V2MoMn [P4/mmm] / vdW-DF2 / mean atomic volume 14 Å3/atom
orthorhombic Mo5RuCuAl [#25] / GGA-PBEsol / mean atomic volume 14 Å3/atom
tetragonal GaB2N2P [#119], -0.5% biaxial strain in the (110) plane / GGA-PBEsol / mean atomic volume 9 Å3/atom
monoclinic Sr2Ga2Al2TeS7 [#8] / r²SCAN / mean atomic volume 25 Å3/atom
rhombohedral TiZrGeSe6 [#146] / r²SCAN+rVV10 / mean atomic volume 24 Å3/atom
Sc4AsP2Te [Cmmm] / PET-OMat-S (machine-learned potential) / mean atomic volume 21 Å3/atom
Au2AgZn [Pm] / r²SCAN / mean atomic volume 17 Å3/atom
tetragonal HfZrAuAg [#99] / r²SCAN+SOC / mean atomic volume 20 Å3/atom
cubic Cs2NaAlF6, -2% biaxial strain in the (001) plane / GGA-PBEsol / mean atomic volume 16 Å3/atom; vs expt.: unstrained Cs2NaAlF6 (R-3m): volume = 16.42 Å³/atom (diffraction)
rhombohedral BaSrHf2O6 [#146] / SevenNet-l3i5 (machine-learned potential) / mean atomic volume 16 Å3/atom
orthorhombic Hf3GaN2 [#71] / HISS+SOC / mean atomic volume 14 Å3/atom
LaZrPO6 [P312] / r²SCAN / mean atomic volume 13 Å3/atom
rhombohedral Rb4LiH5 [#166] / PET-MAD-S 1.6+D3(BJ) (machine-learned potential) / mean atomic volume 22 Å3/atom
tetragonal Mg3BN3 [#123], started as P4/mmm / r²SCAN / mean atomic volume 11 Å3/atom; vs expt.: Mg3BN3 (P63/mmc): volume = 12.46 Å³/atom (diffraction)
monoclinic NiHf [#11] / GGA-PBEsol / mean atomic volume 16 Å3/atom
rhombohedral W3P2N [#155] / PET-OMAD-S (machine-learned potential) / mean atomic volume 13 Å3/atom
monoclinic YNbO4 [#13], at 7.5 GPa / PET-OMAD-S (machine-learned potential) / mean atomic volume 12 Å3/atom; vs expt.: YNbO4 (C2/c) at ambient pressure: volume = 12.22 Å³/atom (diffraction)
hexagonal BaPt5 [#191] / HSE12s / mean atomic volume 19 Å3/atom
rock-salt TaC [#225], -0.5% biaxial strain in the (110) plane / AM05 / mean atomic volume 11 Å3/atom; vs expt.: unstrained TaC (Fm-3m): volume = 11.04 Å³/atom (diffraction)
rhombohedral Mg5SSe3Te [#160] / SevenNet-l3i5 (machine-learned potential) / mean atomic volume 28 Å3/atom
Ti2TaNi [P4/mmm] / GGA-PBEsol (remark: doubtful: it relaxed to a cell whose proportions differ from the given one's by over 8%) / mean atomic volume 15 Å3/atom
A15 Mo3Ir, at 2.5 GPa / HSEsol / mean atomic volume 15 Å3/atom
Rb3SeF [Pm-3m] / r²SCAN / mean atomic volume 31 Å3/atom
tetragonal CsKTl2Pb2 [#99] / AM05 / mean atomic volume 40 Å3/atom